ordered Sc$_{0.5}$In$_{0.5}$N (space group R-3m, no. 166), (10-10) slab, slab thickness = 5.6 Å | PBEsol | surface formation energy: 2.60 J m-2
anhydrite (calcium sulfate) (space group Cmcm, no. 63) | LDA (remark: doubtful: it includes the strain energy of another functional's geometry) | heat of formation: -2.62 eV atom⁻¹ [measured: formation enthalpy -342.4 kcal/mol (anhydrite, 298 K)]
manganese iron selenide MnFeSe$_2$ (space group P-4m2, no. 115), 2D sheet, 4-layer stack | rev-vdW-DF2 | calculated VBM–CBM gap: 0.00 eV
Lu2Pd2Pb (space group P4/mbm), (100) surface, 7.7 Å film | r²SCAN | mean nearest-neighbor separation: 2.839 angstrom | film thickness (nucleus to nucleus): 5.878 angstrom | min. internuclear distance: 2.788 angstrom
Mg2SnGeO4 (space group Pm) | SevenNet-l3i5 (machine-learned potential) | atomic volume: 15.9 Å³/atom
ordered Sn$_{0.625}$Si$_{0.375}$ (space group P-43m, no. 215) | r²SCAN | atomic volume: 29.1 Å³/atom
Ag-In compound Ag$_2$In$_3$ (space group P-3m1, no. 164), (10-10) slab, slab thickness = 12.2 Å | PET-OMat-S (machine-learned potential) | surface formation energy: 0.53 J m-2
gamma′-TaCo$_3$, (111) slab, slab thickness = 4.1 Å | PBEsol | workfunction: 4.86 eV
SrTiO$_3$ (strontium titanate) (space group P4/mmm, no. 123), point defect F$_\text{O}$ (site 2 of 2), +1.5% (001) epitaxial strain, dopant fraction 1/18 | r²SCAN | calculated maximum bandgap in the neighbourhood of the Fermi energy: 2.388 eV | calculated energy of the lowest unoccupied state relative to the highest occupied state: 0.000 eV [measured: undoped SrTiO3 (cubic perovskite): band gap 3.25 eV (indirect)]
Al$_2$NP (space group R-3m, no. 166), point defect P$_\text{Al}^{×}$, simulation box of 28 atoms | TPSS | electronic DOS in a window of about ±0.4 eV centered on the Fermi energy: 0.185 states/eV per atom
Au-Cu-Sn compound AuCuSn$_2$ (space group P-3m1, no. 164), (11-20) slab, slab thickness = 4.3 Å | PBE | mean nearest-neighbor separation: 2.641 angstrom | film thickness (nucleus to nucleus): 2.409 angstrom | min. internuclear distance: 2.632 angstrom
Ga$_2$AlP$_2$As (space group P3m1, no. 156) | rSCAN | effective mass of electrons: 0.38 m_0
GaAl$_3$PSb$_3$ (space group Cm, no. 8), (010) slab, slab thickness = 8.5 Å | PBEsol | surface formation energy: 0.60 J m-2
CoF$_2$ (cobalt(II) fluoride) (space group P4$_2$/mnm, no. 136), point defect Li$_\text{i}^{×}$, 24-atom supercell at -1.6% equibiaxial strain parallel to (001), F-rich growth conditions | r²SCAN (remark: doubtful: it includes the strain energy of another functional's geometry) | formation energy E$_f$: -0.54 eV
ferroelectric orthorhombic zirconia, (100) slab, slab thickness = 5.3 Å | PBE | calculated VBM–CBM gap: 3.59 eV [measured: bulk ZrO2 (P21/c): band gap 5.5 eV]
Co-Ni-Cu-Al compound CoNiCuAl (space group I-4m2, no. 119), point defect Co$_\text{Al}^{×}$, 32-atom supercell, elemental reference states | PET-OMat-S (machine-learned potential) | formation energy E$_f$: 1.25 eV